Simulation summary

Li2In3 (space group I4/mmm) by DFT-r2SCAN -> volume 21.3 Å3/atom
cubic AlZrRh$_{2}$ (space group Fm$\bar{3}$m, no. 225) by DFT-r2SCAN -> volume 15.6 Å3/atom
zircon-type CrTbO$_{4}$ by r2SCAN+U -> volume 13.3 Å3/atom [measured: volume 13.44 Å³/atom (diffraction)]
MoKrCl3 (space group P63/mmc) by DFT-HSE06 -> volume 40.8 Å3/atom